In2Ga4O9 (space group P63/mcm)
functional: HSE06 hybrid DFT
calculated VBM–CBM gap: 3.37 eV

W3B2C2 (space group #187)
functional: r2SCAN meta-GGA
G-modulus: 247 GPa
tensile modulus: 609 GPa

K2BeH4(102) surface (space group #62)
functional: r2SCAN meta-GGA
specific surface energy: 0.33 J/m^2

sodium bismuth sulfide(101) surface (space group #92)
functional: r2SCAN meta-GGA
specific surface energy: 0.38 J/m^2

NaBa12Ag6(110) surface (space group #204)
functional: r2SCAN meta-GGA
work function φ: 2.48 eV

Au3Cd3In4 (space group #229), spin-unpolarized
functional: r2SCAN meta-GGA
cell volume per atom: 22.6 A^3/atom

Ba3Nb6Si4O26 (space group #157)
functional: r2SCAN meta-GGA
calculated VBM–CBM gap: 3.35 eV

Pb2Y15In15O48 (space group #1)
functional: r2SCANh
net magnetization: 0.00 Bohr magnetons per atom

La3In2Se5 (space group #65)
functional: rev-vdW-DF2
ρ: 6.00 g cm⁻³
formation energy with respect to competing phases: 196 meV atom⁻¹
DOS at the Fermi level: 0.47 per eV per atom

LiTaTe2(10-13) surface (space group #194)
functional: r2SCAN+rVV10
specific surface energy: 0.68 J/m^2

Au2Rh2O7 (space group #227)
functional: r2SCAN meta-GGA
remark: the magnetic order is undecided
net magnetization: 0.00 Bohr magnetons per atom

La5NSe4 (space group C2/m)
functional: r2SCAN meta-GGA
net magnetization: 0.00 Bohr magnetons per atom

MgHf(BO3)2 (space group R-3), (01-12) surface
functional: r2SCAN meta-GGA
specific surface energy: 0.95 J/m^2

Ba2PtScO3 (space group #129)
functional: r2SCAN meta-GGA
ρ: 7.10 g cm⁻³
formation energy with respect to competing phases: 97 meV atom⁻¹
atomisation energy per atom: 5.89 eV atom⁻¹
DOS at the Fermi level: 0.11 per eV per atom

Cs12SiTe3F10 (space group Im-3m)
functional: HSE06 hybrid DFT
E_f: -2.37 eV atom⁻¹

Hf2O3S (space group #14)
functional: HSE06 hybrid DFT
calculated VBM–CBM gap: 3.12 eV

Mg2NiZn3(10-11) surface (space group #166)
functional: r2SCAN meta-GGA
remark: on the NiZn2 side of (10−11), next to Ni
energy barrier for H2 dissociation from the molecularly adsorbed state (r²SCAN): 0.07 eV
ETS for H2 dissociation in r2SCAN: -0.30 eV
final-state energy for H2 dissociation onto adjacent sites (r2SCAN): -0.55 eV

MgAl6Si4C9 (space group P21/c)
functional: HSEsol
cell volume per atom: 10.8 A^3/atom

MoO3 (space group Ama2)
functional: r2SCAN meta-GGA
E_f: -2.00 eV atom⁻¹
measured: MoO3 (Pnma): formation enthalpy -745.3 kJ/mol (298 K, Kubaschewski thermochemical tables)

KAg2Au3 (space group Cmmm)
functional: DFT-LDA
G-modulus: 37 GPa
tensile modulus: 98 GPa

Ti2SnO6 (space group #15)
functional: G0W0 from r2SCAN
calculated direct–fundamental quasiparticle gap difference (G₀W₀, electron–hole interaction neglected): 0.04 eV

Pr2C24Br5 (space group C2/m)
functional: r2SCAN+rVV10
ρ: 3.76 g cm⁻³
formation energy with respect to competing phases: 70 meV atom⁻¹
DOS at the Fermi level: 0.08 per eV per atom

La2MgHfO6(010) surface (space group #14), against: GaAs
functional: HSE06, as a correction to r2SCAN
remark: about 1.1 eV less on a face of like energy
ionization energy (HSE06): 6.99 eV
HSE06 electron affinity: 0.81 eV

Zn4AsS2Br (space group #82)
functional: r2SCAN meta-GGA
E_f: -0.74 eV atom⁻¹